HfTaIr6 in Fm-3m; r²SCAN; mean atomic volume: 15 Å3/atom
Fe3B2 in P4/mbm, at 3 GPa; LDA; magnetic moment per atom: 1.0 μB per atom
PbCdSTe in No. 160, at 0.5 GPa; M06-2X; theoretical VBM–CBM gap: 3.1 eV
C₂₆H₁₂Se₈ in No. 2; r2SCAN+D3(BJ); theoretical VBM–CBM gap: 1.7 eV
Cu2AlGaO4 in P-6m2; r²SCAN; a-axis length: 2.905 Å; length of lattice vector c: 22.75 Å; density: 5.749 g/cm^3; ⟨dNN⟩: 1.878 Å
NaLaZr2O6 in R3, on the lattice of NaLaTi2O6; r²SCAN; reciprocal of the direction-averaged inverse hole effective mass: 1.792 m₀
Cs₂UO₂I₄ in No. 12; BEEF-vdW; theoretical minimum direct energy gap: 0.999 eV
CaRu2BPb2 in P4/mmm; LAK; density of states within about 0.2 eV of the Fermi energy: 0.306 states/eV per atom
Ta₂Cu₃ in No. 129; MS-PBEl (remark: doubtful: it includes the strain energy of another functional's geometry); heat of formation: 0.1 eV/atom
FePd₃ in No. 59, spins parallel; PBEsol; mean atomic volume: 14 Å3/atom
V₃MoN₂ in No. 156; PBEsol; elastic constant C33: 446.3 GPa; elastic constant C44: 112.4 GPa; Poisson's ratio (Voigt–Reuss–Hill average): 0.280; longitudinal sound speed in the polycrystalline material: 7.876 km s⁻¹; polycrystalline transverse sound velocity: 4.355 km s⁻¹; elastic Debye temperature θD: 654.4 K
LiNbIrAl in No. 216; r²SCAN (remark: doubtful: the gap is so narrow that the bands may be inverted); reciprocal of the direction-averaged inverse hole effective mass: 0.247 m₀
Ni2CoSi in F-43m; HSE06; heat of formation: -0.1 eV/atom
Fe3Zn in Immm; LDA; magnetic moment per atom: 1.6 μB per atom
CoPtCu₅ in No. 8, +2% biaxial strain in the (001) plane; LDA; magnetic moment per atom: 0.2 μB per atom
ZrIrCo4 in F-43m; PET-OMat-S (machine-learned potential); heat of formation: -0.3 eV/atom
NpF₄ in No. 141; HSE06; magnetic moment per atom: 0.6 μB per atom
Sc6SnGeS4 in C2/m, +1% uniaxial strain along [010]; HSE06; density of states within about 0.4 eV of the Fermi energy: 0.406 states/eV per atom
Cs₂AgSbF₆ in No. 225, on the lattice of Cs2KSbF6; PBE0; theoretical minimum direct energy gap: 4.960 eV; median of the energy distribution of optical transitions: 11.88 eV
TiInF6 in R-3m; HISS; mean atomic volume: 13 Å3/atom
Ag₅Cu₃ in No. 107, -3% uniaxial strain along [100], other dimensions held; r2SCAN+SOC; density of states within about 0.2 eV of the Fermi energy: 0.244 states/eV per atom
WP in No. 109; r²SCAN; mean atomic volume: 14 Å3/atom; vs experimental value: WP (Pnma): volume 14.39 Å³/atom (diffraction)
BaHfP₂O₈ in No. 164; SCAN; mean atomic volume: 15 Å3/atom
HfNb2WO10 in P4, at 10 GPa; r²SCAN; theoretical VBM–CBM gap: 2.1 eV